Experiment gives BaIn2O4 (monoclinic, P21/c) at ambient pressure a band gap of 2.8 eV (powder, diffuse reflectance). At the HSE06 level, BaIn2O4 (Fd-3m) (at 3 GPa) shows a calculated band gap of 3.2 eV.
At the RS-DDH level, Cd2Zn3S2Se3 (Imm2) (+1% biaxial strain parallel to (001)) shows a calculated band gap of 2.1 eV.
According to optB88-vdW, HfTaPdSi2 (Cm) (remark: doubtful: it includes the strain energy of another functional's geometry) has an alloy formation enthalpy from the Immm parent compounds Hf2PdSi2 and Ta2PdSi2 of -16.78 meV per atom.
According to r²SCAN, In6P4AsSb (P3m1) has a lowest zone-centre optic mode frequency (negative when imaginary) of 27.56 1/cm, a directionally averaged lattice thermal conductivity κ_L at room temperature of 13.93 W/m-K, a phonon thermal conductivity perpendicular to the c-axis at room temperature of 16.45 W/m-K and a directionally averaged lattice thermal conductivity at room temperature without isotope scattering of 13.97 W/m-K.
At the HSE03 level, Ba4Hg2BiAsSb2 (Pm) (remark: doubtful) shows a directional harmonic mean hole mass ⟨1/m_h*⟩⁻¹ of 0.304 m0.
According to PBEsol, ordered YTe0.75Se1.25 (Fmm2) has a density of states within about 0.4 eV of the Fermi energy of 0.180 states/eV per atom and a maximum zone-centre vibrational frequency of the computational cell of 199.1 1/cm.
According to HSE06+D3, N (P6_3/mmc) (remark: doubtful: two programs disagree under rev-vdW-DF2) has an atomic volume of 22 Å³ per atom.
At the PBEsol level, PbSc2SnO6 (R3) shows a C13 of 93.92 GPa, a C33 of 195.6 GPa, a C44 of 55.26 GPa, a VRH Poisson's ratio of 0.322, an isotropic aggregate V_P of 5.854 km/s and a S-wave velocity of the polycrystalline material of 3.002 km/s.